Calculated properties

Task: estimate the PET-MAD-S 1.6 (machine-learned potential) result for rhombohedral NaInF4 (R-3m, rhombohedral).
Answer: volume 12.7 Å³/atom

Task: estimate the PET-OMAD-S (machine-learned potential) result for tetragonal AlZrCN (P4/mmm, tetragonal) (-1.5% (001) biaxial strain).
Answer: lowest optical phonon at the zone centre (negative if imaginary) 44.77 cm⁻¹

Task: estimate the revTPSS result for a two-dimensional crystal of CdSeMoO6 (in-plane strain: +1.5%, biaxial).
Answer: ionization potential 8.48 eV

Q: What does optB88-vdW give for Ta2O5 (Pmm2) (+3% uniaxial strain along [010])?
A: The electron effective mass is 0.56 m_e.

Task: estimate the rev-vdW-DF2 result for trigonal GeIn2Sb2Te7 (P3m1, trigonal).
Answer: volume 31.0 Å³/atom

Task: estimate the DFT-PBEsol result for tetragonal MgZrRuIn (P4mm, tetragonal) (uniaxial ε_[110] = +3%, ε_⊥ = 0).
Answer: density of states within about 0.2 eV of the Fermi level 0.488 states/eV per atom, mean Fermi velocity 4.275 10⁵ m/s, energy relative to the unstrained cell 8.871 meV/atom and uniaxial stress, positive in tension 4.982 GPa

Task: estimate the DFT-PBE result for monoclinic GaAl5N6 (Cm, monoclinic).
Answer: volume 10.8 Å³/atom

Q: What does PET-OMat-S (machine-learned potential) give for Co (Fm-3m)?
A: The volume is 10.9 Å³/atom.
Measurements on it find a volume of 11.13 Å³/atom (291 K, diffraction).